DFT results

ordered Hf₀.₅Zr₀.₅C (space group P4/mmm) by PBE+rVV10L -> calculated bandgap 0.00 eV
hexagonal Li3P (space group P63/mmc), (11-20) surface, 4.2 Å film by DFT (r2SCAN) -> calculated bandgap 1.08 eV
ordered AlP₀.₅Sb₀.₅ (space group Cm) by HSE06@PBE -> calculated bandgap 0.99 eV
Sn₂BiSb₃Te₈ (space group Pm) by GLLB-SC -> calculated bandgap 0.42 eV
(100) ordered Ta₀.₅Nb₀.₅Ru surface (space group P2/m), d_slab = 4.5 Å by DFT-PBEsol -> calculated bandgap 0.00 eV
2H-silicon by HSEsol -> calculated bandgap 0.92 eV; vs measured: optical gap 1.2 eV (4H, single crystal)
PdPtS₂ (space group I4₁22) by DFT-PBEsol -> calculated bandgap 0.00 eV
ZrSe3 (space group P21/m), sheet, 1 layer by DFT (LDA) -> calculated bandgap 0.45 eV; vs measured: ZrSe3 (P21/m): optical gap 1.1 eV (for indirect transitions, at room temperature, from a Tauc plot of absorption, on a single crystal)
In2GaN2As (space group Imm2), (010) surface, 3.7 Å film by DFT (r2SCAN) -> calculated bandgap 0.00 eV
ordered Sn₀.₅Si₀.₅O₂, (100) thin film, with a thickness of about 9 Å, orientation given in the ordered crystal's own axes by DFT-PBE -> calculated bandgap 1.84 eV
ordered BiSbS₀.₅Te₂.₅ (space group P1) by DFT (LDA) -> calculated bandgap 0.20 eV
zinc-blende magnesium selenide by DFT-PBEsol -> calculated bandgap 2.40 eV; vs measured: band gap 4.05 eV (zinc blende, 300 K)
LuScTaNbO₈ (space group P2) by PBE0 -> calculated bandgap 6.04 eV
TlI (space group Fm-3m), (001) surface, 7.1 Å film by hybrid DFT (HSE06) -> calculated bandgap 3.54 eV; vs measured: bulk TlI (Cmcm): band gap 2.79 eV
(112̄0) Tl₂TiF₆ surface (space group P3̄m1), d_slab = 11.8 Å by HSE03 -> calculated bandgap 4.71 eV
zinc-blende aluminum antimonide by GW (G0W0 from PBE) -> calculated bandgap 1.68 eV; vs measured: band gap 1.63 eV (300 K)
(112̄0) ordered Mg₀.₅Zn₀.₅O surface (space group P3m1), d_slab = 6.6 Å by WC -> calculated bandgap 2.32 eV; vs measured: Mg0.5Zn0.5O (alloy): band gap 4.5 eV (film)
TiTa2NbO8 (space group C2/m) by DFT (r2SCAN) -> calculated bandgap 0.00 eV
dolomite CaMgC₂O₆ by hybrid DFT (HSE06) -> calculated bandgap 7.16 eV
SnSiGe2 (space group C2/m), (100) surface, 13.7 Å film, hydrogen-capped by DFT (LDA) (remark: doubtful: the gap is so narrow that the bands may be crossed or inverted) -> calculated bandgap 0.05 eV
Ga2Al4As3Sb3 (space group Pm) by PW91 -> calculated bandgap 0.45 eV
(100) RuAl₂ surface (space group I4/mmm), d_slab = 12.5 Å by DFT-PBEsol -> calculated bandgap 0.00 eV; vs measured: bulk RuAl2 (Fddd): band gap 0.3 eV (polycrystal, 95% dense, Arrhenius fit of resistivity above 500 K)
rock-salt cesium fluoride (space group Fm3̄m) by HSE06@PBE -> calculated bandgap 7.49 eV; vs measured: band gap 9.9 eV
GaS (gallium(II) sulfide) (space group R3̄m) by DFT (r2SCAN) -> calculated bandgap 1.90 eV; vs measured: GaS (3-layer polytype, R-3m): band gap 2.55 eV (film, room-temperature photoluminescence)